With PBEsol+U, we obtain for Bi substituting for Ta in GdTaO4 (P2/c) (1 in 4) a total spin moment m_s of the cell of 28 Bohr magnetons and a maximum site-projected spin moment of 6.848 Bohr magnetons. With PBEsol, we obtain for the (100) surface of CaAg2GeS4 (I222) (10.2 Å film) an ionisation energy of 5.4 eV. Calculations on the point defect Bi_Ti⁰ (site 2 of 2) in hexagonal Ti4GeC2Bi (P-6m2, #187) (relative to the pure elements, supercell of 32 atoms) with WC (remark: doubtful: it includes the strain energy of another functional's geometry) yield a defect formation enthalpy ΔH_f of 5.5 eV. With HISS, we obtain for Al substituting for Mg in Ba2MgAg2 (P4/mbm) (1 in 6) an electronic DOS in a window of about ±0.4 eV centered on the Fermi energy of 0.593 states/eV per atom. With r²SCAN, we obtain for tetragonal Sr2CoPtO6 (I4/m, #87) (remark: doubtful: it relaxed to a cell whose proportions differ from the given one's by over 8%) a net magnetization of 0.5 μB per atom. Calculations on Cd substituting for Cu in CuF3 (Im-3) (1 in 8) with BEEF-vdW yield a substitutional energy of -1.2 eV. With HSE06, we obtain for a (100) slab of K2MgGeSe4 (thickness: approx. 12 Å, indexing: ordered cell, substitution: Te for outermost Se) an ionisation energy of 6.3 eV. With HSE06, we obtain for a neutral Au vacancy (site 3 of 3) in PtAu3 (Pmm2) (32-atom cell) an electronic DOS in a window of about ±0.4 eV centered on the Fermi energy of 0.321 states/eV per atom. Calculations on the (100) surface plane of orthorhombic In4GaP4Sb (Imm2, #44) (6.3-Å-thick slab) with HSE12s+SOC yield a calculated energy band gap of 0.3 eV. With PBEsol, we obtain for MgZrAu6 (C2/m) an electronic DOS in a window of about ±0.4 eV centered on the Fermi energy of 0.358 states/eV per atom. Calculations on AgNi5Te8 (I-4m2) with r²SCAN yield an electronic DOS in a window of about ±0.4 eV centered on the Fermi energy of 0.619 states/eV per atom. With r2SCAN+D3(BJ), we obtain for GeSeTe (P3m1) a calculated energy band gap of 0.0 eV. Calculations on the (101) surface of VWSn (I4/mmm) (9.4 Å film) with HISS yield an electronic DOS in a window of about ±0.2 eV centered on the Fermi energy of 0.573 states/eV per atom. With HSEsol, we obtain for the (101) surface plane of tetragonal CuHfP2 (P4/nmm, #129) (9.9-Å-thick slab) an electronic DOS in a window of about ±0.2 eV centered on the Fermi energy of 0.332 states/eV per atom. Calculations on the point defect Cl_Te in trigonal Zr4S2Se5Te (P3m1, #156) (1 of 4 replaced) with HSE06+D3(BJ) yield an electronic DOS in a window of about ±0.4 eV centered on the Fermi energy of 0.192 states/eV per atom. With r²SCAN, we obtain for LaYbS3 (Cmcm) (remark: doubtful: two programs disagree under PBEsol; 4f levels left out) a calculated energy band gap of 1.1 eV. Experimentally, LaYbS3 (Pnma) has a band gap of 1.6 eV (diffuse reflectance). With HSE06, we obtain for the point defect V_Al⁰ (site 2 of 4) in triclinic GaAl2N2P (P1, #1) (24-site supercell) a calculated largest spacing between adjacent energy levels near the Fermi level of 0.303 eV and a calculated HOMO-LUMO gap of 0.000 eV. With SevenNet-0 (machine-learned potential), we obtain for the point defect Ga_Al (next to 6 Ag and 4 Al) in monoclinic YAg7Al5 (C2, #5) (1 of 10 replaced) a substitutional energy of 0.1 eV. With r²SCAN, we obtain for the point defect Fe_Al in cubic RuCu3Al8 (Pm-3m, #221) (1 of 32 replaced) a lattice parameter a of 5.771 angstrom, an average distance from the dopant site to its 4 nearest neighbors of 2.466 angstrom and an atomic volume change ΔΩ/Ω_0 of -0.238 %. With MACE-MPA-0 (machine-learned potential), we obtain for monoclinic Ti4Ni2Al5 (P2/m, #10) (remark: doubtful: it relaxed to a cell whose proportions differ from the given one's by over 8%) a cell volume per atom of 15 Å³ per atom. With TASK, we obtain for defect wurtzite HC2N3 a calculated direct gap E_g,dir of 5.881 eV. Calculations on the (100) surface plane of tetragonal ScCo4Sb2 (P4_2/mnm, #136) (7.3-Å-thick slab) with r²SCAN yield an electron work function of 4.4 eV. Calculations on Ag2SeS3Ta2O14 (Pm) with rev-vdW-DF2 yield an energy relative to the composition-weighted average of AgSe2TaO7 and AgS2TaO7 in their Cmcm forms of 1.258 meV atom⁻¹. Calculations on the (100) surface plane of tetragonal YAgSe2 (P-42_1m, #113) (16.6-Å-thick slab) with LDA (remark: doubtful: it includes the strain energy of another functional's geometry) yield a surface energy σ of 0.7 J/m². Calculations on the point defect W_Ba in rhombohedral Ba2LaRuO6 (R-3, #148) (1 of 8 replaced) with HLE16 (remark: not the ground state) yield a total spin moment m_s of the cell of 8.002 Bohr magnetons and a maximum site-projected spin moment of 1.599 Bohr magnetons. With LDA, we obtain for the point defect Te_Se⁰ in orthorhombic Pb2CdSe2Te (Immm, #71) (relative to the pure elements, supercell of 30 atoms) (remark: doubtful: it includes the strain energy of another functional's geometry) a defect formation enthalpy ΔH_f of 0.3 eV. With PBEsol, we obtain for the (11-20) surface of PbSnSSe (R3m) (4.2 Å film) (remark: doubtful: the cells may differ in a second way, such as a distortion that only some of them made, so their differences needn't come from the stated change) a surface energy σ of 0.2 J/m². Calculations on the point defect Ni_i⁰ in cubic NiCuTe (F-43m, #216) (relative to the pure elements, supercell of 24 atoms) with SevenNet-l3i5 (machine-learned potential) yield a defect formation enthalpy ΔH_f of 0.4 eV. With r²SCAN, we obtain for the point defect V_C⁰ (next to 1 Cr and 5 Nb) in tetragonal Nb2WCrC2 (P4mm, #99) (24-site supercell) an electronic DOS in a window of about ±0.4 eV centered on the Fermi energy of 0.468 states/eV per atom. Calculations on the point defect Y_Sr in tetragonal ordered Sr0.5Ca0.5Bi3 (P4/mmm, #123) (1 of 4 replaced) with r2SCAN+rVV10 yield a substitutional energy of 0.4 eV. With r2SCAN+SOC, we obtain for HfZr3Se4Te4 (Cm) (remark: doubtful: it includes the strain energy of another functional's geometry) an E_form of -1.3 eV/atom. Calculations on tetragonal Cs2CaMgBi2 (P-4m2, #115) with r²SCAN yield a hole eff. mass (directional harmonic avg.) of 0.728 m_e.